Computed values

crystal, space group, system, observed, theory, remark, result
trigonal Tl2Ga2Se3Te, "P3m1, trigonal", -, -, PET-OMAD-S (machine-learned potential), doubtful: it includes the strain energy of another functional's geometry, formation energy per atom -0.25 eV atom⁻¹
tetragonal MgSnO2, "P4mm, tetragonal", -, -, rev-vdW-DF2, -, formation energy per atom -1.93 eV atom⁻¹
rhombohedral PbSnS2, "R-3m, rhombohedral", (11-20) plane strained biaxially by +1.5%, -, PET-OMat-S (machine-learned potential), -, strain energy per atom 3.442 meV atom⁻¹; avg. in-plane stress (+ = tension) 1.372 GPa
orthorhombic NbWMo2Se8, "Pmm2, orthorhombic", (010) plane strained biaxially by +1.5%, -, rev-vdW-DF2, -, strain energy per atom 5.799 meV atom⁻¹; avg. in-plane stress (+ = tension) 2.834 GPa
wurtzite gallium arsenide, "P63mc, hexagonal", -, "GaAs (F-43m): shear modulus = 46.6 GPa, Young's modulus = 116 GPa", PBE, -, GH 39.93 GPa; Hill Young's modulus EH 98.17 GPa; stiffness matrix element C11 119.6 GPa; stiffness matrix element C12 37.56 GPa; stiffness matrix element C13 22.88 GPa
fcc tin, -, +1.2% uniaxial deformation along [111], -, PW91, -, density of electronic states g(E) within roughly 0.2 eV on either side of the Fermi level 0.531 states/eV per atom; mean carrier speed at the Fermi energy 14.96 10⁵ m/s
tetragonal perovskite barium titanate, -, -, -, PET-OMAD-S (machine-learned potential), -, relative total energy (Amm2 phase taken as zero) 1.40 meV atom⁻¹
trigonal La2BiAl3O9, "P-3m1, trigonal", -, -, MACE-MPA-0 (machine-learned potential), -, minimum optical phonon frequency ω_min at the Γ point (imaginary modes negative) -143.2 1/cm